| Compound | Symmetry | System | Method | Volume [Å³ per atom] | lab value |
|---|---|---|---|---|---|
| NiTa2 | Fm-3m | +0.8% uniaxial strain along [001] | PET-OMAD-S (machine-learned potential) | 17 | unstrained NiTa2 (I4/mcm): volume = 15.69 Å³/atom (diffraction) |